We ran PBE+U on AgFe4V3O12 (C2/m) and found that its magnetization M is 0.1 μ_B/atom.
We ran SCAN on rhombohedral ordered Zn0.5Cd0.5SnO3 (R3, No. 146) and found that its calculated E_g^dir is 2.041 eV.
When L11 CoPt is calculated with GGA-PBEsol, the cell parameter a is 2.668 Å, the c is 12.71 Å, the density ρ is 16.15 g/cc and the mean nearest-neighbor separation is 2.619 Å. As measured, CoPt (P4/mmm) has a density of 15.7 g/cm³ (permanent-magnet alloy, 76.7 wt% Pt).
We ran GW (G₀W₀@PBE) on AlAs (+4.5% uniaxial deformation along [001], cell otherwise fixed) and found that its calculated E_g^dir is 2.223 eV. In the lab, unstrained AlAs (zincblende, F-43m) shows a smallest direct gap of 3.03 eV (300 K, excitonic gap, photoluminescence).
We ran r²SCAN on InGaPSb (Pmm2) (-1.2% biaxial strain in the (100) plane) and found that its energy relative to the unstrained structure is 3.193 meV per atom and its mean in-plane stress σ_∥ (positive = tensile) is -1.576 GPa.
When orthorhombic MoTiS4 (Cmmm, No. 65) is calculated with GGA-PBEsol, the E_f is -0.9 eV per atom.
We ran LDA on tetragonal Ta5Si3 (+0.5% (001) biaxial strain) and found that its atomic volume is 16 Å³ per atom. In experiments on unstrained Ta5Si3 (I4/mcm), the volume is 15.76 Å³/atom (diffraction).
We ran GGA-PBE on monoclinic ordered WGe0.5Si1.5 (Cm, No. 8) and found that its minimum distance from Ge to its nearest neighbors is 2.641 Å and its longest Ge–X distance (X = first-shell neighbor) is 2.696 Å.
We ran EAM (force field) on CsCl-type PdAl and found that its atomic volume is 16 Å³ per atom.
We ran GGA-PBE on monoclinic ordered Mg0.5Zn0.5O (Pm, No. 6) and found that its average electron effective mass is 0.26 m0.
We ran EAM (force field) on tetragonal Ti2W2CoCu3 (I4mm, No. 107) (remark: doubtful: it relaxed to a cell whose proportions differ from the given one's by over 8%) and found that its atomic volume is 14 Å³ per atom.
When tetragonal ZnPbO2 (P4mm, No. 99) (+1.6% uniaxial deformation along [110], cell otherwise fixed) is calculated with HSE06@PBE, the calculated E_g^dir is 3.069 eV.
When Cr2NbMoN4 (P3m1) (+1% biaxial strain in the (0001) plane) is calculated with GGA-PBEsol, the strain perpendicular to the (0001) plane is -0.477 %.
When rhombohedral Co2Au3 (R-3m, No. 166) is calculated with MACE-MPA-0 (machine-learned potential), the lowest Γ-point phonon frequency excluding acoustic modes (imaginary reported as negative) is 38.95 cm⁻¹.
We ran r2SCAN+D4+SOC on orthorhombic HLuO2 (Pmn21, No. 31) and found that its incompressibility is 121 GPa.
When monoclinic InAl5 (C2/m, No. 12) (under uniaxial strain of +4.5% in the [001] direction) is calculated with GGA-PBEsol, the density of states N(E) averaged over approximately E_F ± 0.2 eV is 0.415 states/eV per atom, the energy relative to the unstrained structure is 2.716 meV per atom and the uniaxial stress (tension positive) is 1.743 GPa.
We ran r²SCAN on rhombohedral ordered AlP0.2As0.4Sb0.4 (R3m, No. 160) and found that its E_f is -0.4 eV per atom.
We ran GGA-PBEsol on rhombohedral Hf5CN4 (R-3m, No. 166) (+3% biaxial (0001) strain at constant perpendicular cell length) (remark: doubtful) and found that its energy relative to the unstrained structure is 39.65 meV per atom.
We ran r²SCAN on tetragonal La2YTi3O9 (P4/mmm, No. 123) and found that its density of states N(E) averaged over approximately E_F ± 0.4 eV is 0.402 states/eV per atom.
When trigonal HfSi3C4 (P3m1, No. 156) is calculated with MACE-MPA-0 (machine-learned potential), the C11 is 318.2 GPa, the C12 is 121.6 GPa, the C13 is 111.9 GPa, the C33 is 329.0 GPa and the C44 is -28.16 GPa.
We ran GGA-PBE on B11 TiCu and found that its electronic DOS g(E_F) is 0.617 states/eV per atom and its average band velocity magnitude at E_F is 3.895 10⁵ m/s.
When trigonal ordered Sc0.5In0.5N (P3m1, No. 156) is calculated with PET-MAD-S 1.6 (machine-learned potential), the VRH shear modulus G is 46.95 GPa, the E_VRH is 125.9 GPa, the C11 is 220.8 GPa, the C12 is 115.8 GPa, the C13 is 106.5 GPa and the C33 is 135.9 GPa.
When WMoS2Se2 (P3m1) (-3% biaxial strain in the (0001) plane) is calculated with PBE+D3(BJ), the cell parameter a is 3.117 Å, the c is 12.55 Å, the density ρ is 7.894 g/cc, the mean nearest-neighbor separation is 2.430 Å, the minimum distance from Mo to its nearest neighbors is 2.383 Å and the longest Mo–X distance (X = first-shell neighbor) is 2.508 Å.
When rhombohedral ordered Sr0.5Ca0.5TiO3 (R3m, No. 160) is calculated with rigid-ion Morse (force field) (remark: doubtful), the atomic volume is 12 Å³ per atom.
We ran GGA-PBEsol on monoclinic Na2LaYO4 (C2/m, No. 12) (-3% uniaxial deformation along [100], cell otherwise fixed) and found that its average electron effective mass is 0.46 m0.
We ran LDA on cubic Hf2Cu (Fd-3m, No. 227) and found that its density of states N(E) averaged over approximately E_F ± 0.2 eV is 0.826 states/eV per atom.
We ran r²SCAN on orthorhombic Ag3Cu3Sn2 (Pmm2, No. 25) (+0.75% (100) biaxial strain) and found that its atomic volume is 17 Å³ per atom.
We ran PET-OMAD-S (machine-learned potential) on ZnGaS2Cl (P2/m) and found that its atomic volume is 20 Å³ per atom.
When hexagonal RbScO2 (P63/mmc, No. 194) (-4.5% biaxial (0001) strain at constant perpendicular cell length) is calculated with r²SCAN, the average electron effective mass is 0.59 m0.
When orthorhombic PdPtS2 (Pmm2, No. 25) is calculated with GGA-PBEsol, the atomic volume is 18 Å³ per atom.
We ran GGA-PBE on tetragonal GaSb (P4/mmm, No. 123) (using the AlSb cell parameters) and found that its mean nearest-neighbor separation is 3.091 Å and its ⟨d⟩ from the Ga site to its 14 NNs is 3.294 Å.
We ran PBE+U on monoclinic V3AgO6 (P2, No. 3) and found that its atomic volume is 15 Å³ per atom.